DFT results

Q: What does HSE06 give for Tl2Cu2GeSe4 (Fmm2, No. 42)?
A: The calculated bandgap is 0.7 eV.

Q: What does r²SCAN+rVV10 give for a TaTe3(010) slab (Cmcm, No. 63)?
A: The electron work function is 5.0 eV.

Task: estimate the r2SCAN result for the (11-2) surface of ScHf5N4 (C2/m).
Answer: specific surface energy 1.7 J m⁻²

Q: What does r2SCAN give for Ag2TeS (Cmc2_1, No. 36)?
A: The net magnetization is 0.0 μB/atom.

Q: What does the study of a defect (r²SCAN, against HSE06's band edges) give for a N-on-O substitution in Ba5Si8O21 (C2/c, No. 15)?
A: The defect formation energy (DFE) with EF at the center of the band gap, under defect-favoring growth conditions is 1.62 eV.

Task: estimate the HSE06 result for Ruddlesden–Popper Sr3Sn2O7 (Cmc2_1, No. 36).
Answer: calculated bandgap 4.1 eV

Q: What does r2SCAN give for clinopyroxene CaMgGe2O6?
A: The calculated bandgap is 4.1 eV.

Task: estimate the r2SCAN result for Hf (hafnium metal) (Fm-3m, No. 225).
Answer: calculated density 13.21 g/cm3, energy above the convex hull of competing phases 85 meV atom⁻¹, cohesive energy of the solid 6.28 eV/atom and Fermi-level density of states 1.34 per eV per atom
When Hf (hcp, P63/mmc) is measured, the density is 13.31 g/cm³. When Hf (α, A3, P63/mmc) is measured, the cohesive energy is 148 kcal/mol (heat of sublimation at 298 K).

Task: estimate the r2SCAN result for Y3Pt4Ge6 (P2_1/m, No. 11).
Answer: net magnetization 0.0 μB/atom

Q: What does r2SCAN give for a (111)-oriented surface of Ni2B (dinickel boride) (I4/mcm, No. 140) (ISPIN = 1)?
A: The electron work function is 5.0 eV.

Q: What does r2SCAN give for kagome Fe3Sn2 (R-3m)?
A: The G is 43 GPa and the Young's modulus (Y) is 110 GPa.

Q: What does r2SCAN give for YZrFe4 (F-43m, No. 216)?
A: The bulk modulus B is 118 GPa.

Task: estimate the r2SCAN result for a Ta2NbPt3(100) slab (Pmma, No. 51) (remark: on the NbPt side of (100), O next to Nb, H to Pt).
Answer: EFS(H2O dissociation, adjacent fragments, r²SCAN) -2.10 eV

Task: estimate the r2SCAN result for Sc2PtSi (Amm2, No. 38).
Answer: G 49 GPa and Young's modulus (Y) 129 GPa

Task: estimate the LDA result for a (10-17)-oriented surface of Y2C (yttrium hypocarbide) (R-3m, No. 166).
Answer: electron work function 3.0 eV
Experiment gives Y2C (R-3m) a work function of 2.9 eV (polycrystal, photoelectron spectroscopy).

Q: What does HSE06 give for YBiGeO5 (Pbca)?
A: The calculated bandgap is 4.8 eV.

Q: What does r2SCAN give for BaNb15N20 (Cm)?
A: The calculated density is 6.92 g/cm3, the energy above the convex hull of competing phases is 180 meV atom⁻¹, the cohesive energy of the solid is 6.47 eV/atom and the Fermi-level density of states is 0.18 per eV per atom.

Q: What does r²SCAN+U give for PbSb2O6-type manganese(II) antimonate?
A: The surface oxygen vacancy formation energy is 3.13 eV.

Task: estimate the r2SCAN result for MnCo2Ga3 (P-3m1, No. 164).
Answer: calculated bandgap 0.0 eV

Q: What does r²SCAN+rVV10 give for Sc3TlN (Pm-3m)?
A: The E_f is -1.3 eV/atom.

Q: What does r²SCAN+rVV10 give for Zr3O2 (R-3m)?
A: The net magnetization is 0.0 μB/atom.

Task: estimate the r2SCAN result for Ga2SiS (I-42d, No. 122) (element: Si).
Answer: mean Si 2p3/2 core-level shift due to screening -0.10 eV

Task: estimate the G0W0 with spin-orbit coupling result for Pb3TiO6 (Cmc2_1, No. 36).
Answer: calculated bandgap 2.2 eV

Task: estimate the the study of a defect (r²SCAN+rVV10, against HSE06's band edges) result for a Sn-on-Te substitution in CdZnTe2 (I-42d, No. 122).
Answer: defect formation energy (DFE) with EF at the center of the band gap, under defect-favoring growth conditions 1.86 eV

Q: What does r²SCAN+D4 give for Sb4Te3Se3 (Cm, No. 8)?
A: The interlayer sliding barrier is 1.96 meV/Å^2 and the sliding barrier ΔE_slide (larger value if there are two inequivalent gaps) is 1.96 meV/Å^2.

Task: estimate the the study of a defect in DD-RSH-CAM (with r²SCAN+rVV10's lattice and size correction) result for Se vacancy in Mg3ZnSe4 (P-43m).
Answer: acceptor charge transition level (CTL) of the defect above EV in DD-RSH-CAM 3.89 eV, DD-RSH-CAM depth of the defect's deepest level from the nearer band edge 1.62 eV and anion vacancy donor level below the conduction band minimum (DD-RSH-CAM) 1.62 eV

Q: What does the study of adsorption in HSE06 (starting from r²SCAN's structures) give for the (112) surface of CuAu-ordered Ga2SbAs (P-4m2)?
A: The H adsorption energy (HSE06) is 0.60 eV.

Q: What does r2SCAN give for Hf2AlN MAX phase (P63/mmc)?
A: The G is 120 GPa and the Young's modulus (Y) is 290 GPa.

Task: estimate the G₀W₀@r²SCAN result for SnGeO4 (Cmmm, No. 65).
Answer: calculated Eg,dir − Eg (G0W0, no excitonic effects) 0.00 eV

Q: What does r2SCAN give for a dilute Os solute in La3Ir2 (R-3, No. 148)?
A: The dilute heat of solution of Os is 0.49 eV, the ΔH_sol(Os) at saturation is 0.49 eV, the Os-induced volume change per dopant atom is -3.3 Å³ and the solute–vacancy binding energy of osmium is -0.09 eV.

Task: estimate the r²SCAN+rVV10 result for LaSnBi (Cmcm, No. 63).
Answer: E_f -0.9 eV/atom

Q: What does r2SCAN give for Er3Rh7P4 (C2/m, No. 12) (remark: 4f levels left out)?
A: The calculated bandgap is 0.0 eV.